W3MoSe2Te6 [Pm] | DFT-LDA | density of states within about 0.4 eV of the Fermi level 0.296 states/eV per atom
C14 TiZn2, (0001) biaxial strain, ε_∥ = +3%, ε_⊥ = 0 | BLYP (remark: doubtful) | density of states within about 0.4 eV of the Fermi level 1.190 states/eV per atom
Hf4Se5Te3 [Cm, monoclinic], ordered Cm structure with 33% unlike-atom pairs | optB88-vdW | density of states within about 0.4 eV of the Fermi level 0.185 states/eV per atom
ZrFe6Ge6 [P6/mmm, hexagonal], ferromagnetic (0001) sheets with alternating magnetization | r²SCAN | density of states within about 0.4 eV of the Fermi level 0.369 states/eV per atom | largest spin moment on one atom 2.507 μB | energy relative to the ferromagnetic start -34.87 meV per Fe atom; vs expt.: ZrFe6Ge6 (P6/mmm): ordered moment 1.96 μB (for Fe, 2 K, powder neutron diffraction)
Ti4S4SeTe3 [Pm, monoclinic], cell parameters taken from Mo4S4SeTe3 | GGA-PBE | density of states within about 0.4 eV of the Fermi level 0.556 states/eV per atom
NbWMo2S8 [Pmm2, orthorhombic] | GFN1-xTB (tight binding) | density of states within about 0.4 eV of the Fermi level 0.364 states/eV per atom | shear modulus (Hill average) 24.75 GPa | Young's modulus (Hill average) 64.54 GPa | Poisson's ratio (Hill average) 0.304
MoHf2C3 [P63mc], +4.5% uniaxial strain along [11-20], other dimensions held | GGA-PBEsol | density of states within about 0.4 eV of the Fermi level 0.664 states/eV per atom | energy relative to the unstrained cell 21.39 meV/atom | uniaxial stress, positive in tension 10.53 GPa
Co5Ag6Ni [P3m1] | BLYP | density of states within about 0.4 eV of the Fermi level 0.900 states/eV per atom | spin polarisation near the Fermi level -59.89 % | largest spin moment on one atom 1.767 μB
Nb2Se5 [Pmmn, orthorhombic] | GGA-PBEsol | density of states within about 0.4 eV of the Fermi level 0.335 states/eV per atom
Au4In7Sb [Amm2, orthorhombic] | DFT-LDA | density of states within about 0.4 eV of the Fermi level 0.312 states/eV per atom
NbRu3O8 [R-3, rhombohedral], uniaxial strain ∥ [1-100]: -2.4% | GGA-PBE | density of states within about 0.4 eV of the Fermi level 0.668 states/eV per atom | energy relative to the unstrained cell 5.849 meV/atom | uniaxial stress, positive in tension -7.505 GPa
WMoAl10 [P312, trigonal], P = 4 GPa | r²SCAN | density of states within about 0.4 eV of the Fermi level 0.162 states/eV per atom
Sr2FeOsO6 [P4/mmm, tetragonal], ordered P4/mmm structure with 33% unlike-atom pairs | GGA-PBE (remark: doubtful) | density of states within about 0.4 eV of the Fermi level 0.435 states/eV per atom | largest spin moment on one atom 3.366 μB
W3TaS8 [P-6m2] | GFN1-xTB (tight binding) | density of states within about 0.4 eV of the Fermi level 0.242 states/eV per atom
CsSb2Se6 [Fd-3m, cubic], P = 1.5 GPa | DFT-LDA | density of states within about 0.4 eV of the Fermi level 0.525 states/eV per atom
VSn3S7Se [P3m1], +1% biaxial strain in the (0001) plane | r²SCAN | density of states within about 0.4 eV of the Fermi level 0.265 states/eV per atom | spin polarisation near the Fermi level 78.17 % | largest spin moment on one atom 1.465 μB
Nb5Mn5Si6 [P31m, trigonal] | r²SCAN | density of states within about 0.4 eV of the Fermi level 0.564 states/eV per atom | spin polarisation near the Fermi level -0.15 % | largest spin moment on one atom 3.421 μB
orthorhombic Ba2LaCu3O7, (001) biaxial strain, ε_∥ = +2%, ε_⊥ = 0 | GGA-PBEsol | density of states within about 0.4 eV of the Fermi level 0.487 states/eV per atom
Nb5SiC6 [P31m, trigonal] | r²SCAN | density of states within about 0.4 eV of the Fermi level 0.359 states/eV per atom
ZrB12 [Fm-3m] | GGA-PBEsol | density of states within about 0.4 eV of the Fermi level 0.100 states/eV per atom
Li4CoF7 [F-43m, cubic] | GGA-PBEsol (remark: doubtful) | density of states within about 0.4 eV of the Fermi level 0.325 states/eV per atom | spin polarisation near the Fermi level -97.00 %
Fe6Co2PtNi3 [Pm, monoclinic] | GGA-PBEsol | density of states within about 0.4 eV of the Fermi level 0.968 states/eV per atom | spin polarisation near the Fermi level -43.18 % | largest spin moment on one atom 2.708 μB
MnGa4 [Im-3m, cubic], under uniaxial strain of -3% in the [110] direction, other dimensions fixed | GGA-PBE (remark: doubtful) | density of states within about 0.4 eV of the Fermi level 0.355 states/eV per atom
TaMoS4 [C2/m], +3% uniaxial strain along [010] | GGA-PBEsol (remark: doubtful) | density of states within about 0.4 eV of the Fermi level 0.428 states/eV per atom
Pb8SnSiGe2 [I4/mmm, tetragonal] | optB88-vdW | density of states within about 0.4 eV of the Fermi level 0.401 states/eV per atom
AlB5N5P [P3m1, trigonal] | r2SCAN+D3(BJ) | density of states within about 0.4 eV of the Fermi level 0.262 states/eV per atom
AuO2 [Fd-3m, cubic] | DFT-LDA (remark: doubtful) | density of states within about 0.4 eV of the Fermi level 0.917 states/eV per atom
Chevrel phase Mo6CaS8, under uniaxial strain of +1.6% in the [0001] direction, other dimensions fixed | revTPSS (remark: doubtful) | density of states within about 0.4 eV of the Fermi level 0.456 states/eV per atom
NbW2Mo3C6 [P3m1, trigonal], uniaxial strain ∥ [11-20]: +3% | GGA-PBE | density of states within about 0.4 eV of the Fermi level 0.296 states/eV per atom | energy relative to the unstrained cell 12.97 meV/atom | uniaxial stress, positive in tension 13.30 GPa
HfW2TiO8 [Pmmm, orthorhombic], biaxial ε_∥ = -0.8%, (010) plane | r²SCAN | density of states within about 0.4 eV of the Fermi level 0.562 states/eV per atom | energy relative to the unstrained cell 2.786 meV/atom | mean in-plane stress, positive in tension -4.839 GPa
ZrCo6Ge3Si3 [P-6m2, hexagonal] | GGA-PBEsol | density of states within about 0.4 eV of the Fermi level 0.683 states/eV per atom
HfTi3Si4 [Pmn2_1, orthorhombic] | r²SCAN (remark: doubtful: the average over energy may be far from the value at the Fermi level itself, and can even change the other way) | density of states within about 0.4 eV of the Fermi level 0.318 states/eV per atom